Simulation summary

crystal, symmetry, case, measured, theory, remark, result
Ta3Ti2W3, "Immm, no. 71", +0.8% uniaxial deformation along [001], -, DFT (r2SCAN), -, cell volume per atom 17 Å3/atom
bismuth disulfide (BiS2), "C2/m, no. 12", -, -, HSE06+D3(BJ), -, calculated smallest direct gap 1.930 eV
CaLa5S8, "I-4, no. 82", -, -, BLYP, -, N(E) within ~0.4 eV of EF 0.595 states/eV per atom
Cs3Na2Cl3IBr, "I-4m2, no. 119", at the lattice parameters of Cs3Ag2Cl3IBr, -, DFT-PBEsol, -, electron effective mass m* 0.40 m_e
SrPtO3, "P6322, no. 182", at the lattice parameters of CaPtO3, -, DFT-PBEsol, -, calculated smallest direct gap 2.378 eV
Cd2OSe, "I-42d, no. 122", -, -, hybrid DFT (HSE06), -, lattice constant a 5.643 Å; c-axis lattice parameter 10.95 Å; crystallographic density Dx 6.090 g cm⁻³; mean NN distance 2.331 Å; shortest O–neighbor distance in the first coordination shell 2.224 Å; maximum distance from O to its first-shell neighbors 2.224 Å
Ru2NiSn3, "Cmmm, no. 65", -, -, vdW-DF-cx, -, N(E) within ~0.2 eV of EF 0.662 states/eV per atom
Al3N2As, "I-4m2, no. 119", (001)-plane biaxial strain: -0.75%, -, DFT (r2SCAN), -, lattice strain perpendicular to the (001) planes 1.167 %
YTaBi2O8, "Imm2, no. 44", -, -, hybrid DFT (HSE06), doubtful, hole conductivity effective mass (directional harmonic mean) 1.420 m_e
α-oxygen, "C2/m, no. 12", pressurized to 4.5 GPa, -, vdW-DF-cx, -, calculated energy gap 0.6 eV
antimonyl bromide (SbOBr), "P4/nmm, no. 129", (001)-plane biaxial strain: +4.5%, -, OFR2, -, electron effective mass m* 0.34 m_e
CsTiSe2, "C2/c, no. 15", (100)-plane biaxial strain: -2%, -, WC, -, max. atomic spin moment ms 1.036 Bohr magnetons
RbNCO, "R3m, no. 160", at the lattice parameters of KNCO, -, DFT (r2SCAN), -, static k value 3
Mn2IrRh2PtAl2, "P-4m2, no. 115", "P-4m2-ordered, unlike-pair fraction 67%", -, DFT (r2SCAN), -, magnetic moment 1.1 μ_B/atom
La4Y2Ge3Se3, C2/m, -, -, DFT (r2SCAN), -, N(E) within ~0.4 eV of EF 0.322 states/eV per atom
Mn2NiPdAl4, "Pmmm, no. 47", -, -, DFT-PBEsol, -, cell volume per atom 13 Å3/atom
MgAg2TeSe4, "Imma, no. 74", "Imma-ordered, unlike-pair fraction 62%", -, WC, -, calculated energy gap 0.0 eV
Ba2AlPbS6, "P4/mmm, no. 123", -, -, DFT-PBEsol, -, heat of formation -1.0 eV atom⁻¹
Mg2PdO4, "Cmmm, no. 65", -, -, DFT (r2SCAN), -, cell volume per atom 11 Å3/atom
arsenic anhydride (As2O5), "C2/c, no. 15", -, As2O5 (amorphous): density 4.32 g/cm³ (298 K), DFT (r2SCAN), -, crystallographic density Dx 4.839 g cm⁻³; mean NN distance 1.758 Å; lattice constant a 12.10 Å; cell parameter along the b axis 5.393 Å; c-axis lattice parameter 5.166 Å; conventional unit cell angle β 110.6 deg
layered perovskite strontium pyroniobate, "Cmc21, no. 36", -2% uniaxial deformation along [100], unstrained Sr2Nb2O7 (Cmc21): volume 13.58 Å³/atom (diffraction), SevenNet-0 (machine-learned potential), -, cell volume per atom 14 Å3/atom
UPd5Al2, "I4/mmm, no. 139", "(110)-plane biaxial strain: +2.25%, cell clamped out of plane", -, DFT (r2SCAN), -, N(E) within ~0.2 eV of EF 0.700 states/eV per atom; spin polarisation in the vicinity of the Fermi level 68.95 %; max. atomic spin moment ms 2.382 Bohr magnetons
Ni4Cd3Al, "I4/mmm, no. 139", at the lattice parameters of Pd4Cd3Al, -, MACE-MPA-0 (machine-learned potential), -, bulk modulus B 50 GPa
MnAu3Al, "P21/m, no. 11", -, -, DFT-PBEsol, -, N(E) within ~0.2 eV of EF 0.288 states/eV per atom; spin polarisation in the vicinity of the Fermi level -4.51 %; max. atomic spin moment ms 3.824 Bohr magnetons
cubic perovskite PbVO3, -, -, "PbVO3 (P4mm): volume 13.45 Å³/atom (90 K, diffraction)", DFT-PBEsol, -, cell volume per atom 11 Å3/atom
tristrontium dibismuthide (Sr3Bi2), "R-3c, no. 167", -, -, DFT (r2SCAN), -, cell volume per atom 46 Å3/atom
CdTl4P4Se, R3m, -, -, PET-MAD-S 1.6 (machine-learned potential), without LO-TO splitting, highest Γ-point phonon frequency 304 cm^-1
Cr3Pd, Pm-3n, -, -, AM05, doubtful, N(E) within ~0.2 eV of EF 1.435 states/eV per atom
MgAlNO, "Pmc21, no. 26", -, -, DFT-PBEsol, -, hole conductivity effective mass (directional harmonic mean) 1.424 m_e
Hf3Mn2Pd, "P4/mmm, no. 123", (110)-plane biaxial strain: -2%, -, SCAN+rVV10, -, N(E) within ~0.2 eV of EF 0.278 states/eV per atom
C15 YCo2, -, (111)-plane biaxial strain: +1.6%, unstrained YCo2 (Fd-3m): volume 15.65 Å³/atom (diffraction), MACE-MPA-0 (machine-learned potential), -, cell volume per atom 16 Å3/atom
C16H4F6P2Te2, P-1, -, -, rVV10, -, cell volume per atom 13 Å3/atom